Calculated properties

At the HSE06@PBE level, hexagonal GaP shows a calculated min. direct gap of 2.032 eV. In the lab, GaP (P63mc) shows a band gap of 2.19 eV (nanostructure, film, 10 K, photoluminescence excitation).
According to HSE06@PBE, lonsdaleite (C) has a calculated min. direct gap of 6.276 eV. When C (diamond, Fd-3m) is measured, the smallest direct gap is 7.3 eV (Γ25'v to Γ15c).
At the DFT-LDA level, MgO₂Zn(010) surface (space group #26) (5.6 Å film) shows a calculated min. direct gap of 2.299 eV. In the lab, MgO2Zn (alloy, P63mc) shows a band gap of 4.5 eV (film).
According to HSE06@PBE, a two-dimensional structure of S₃Sb₄Se₃ (space group #31) (1 layer) has a calculated min. direct gap of 1.724 eV. Measurements on S3Sb4Se3 (alloy, Pnma) find a band gap of 1.33 eV (nanostructure, optical absorption).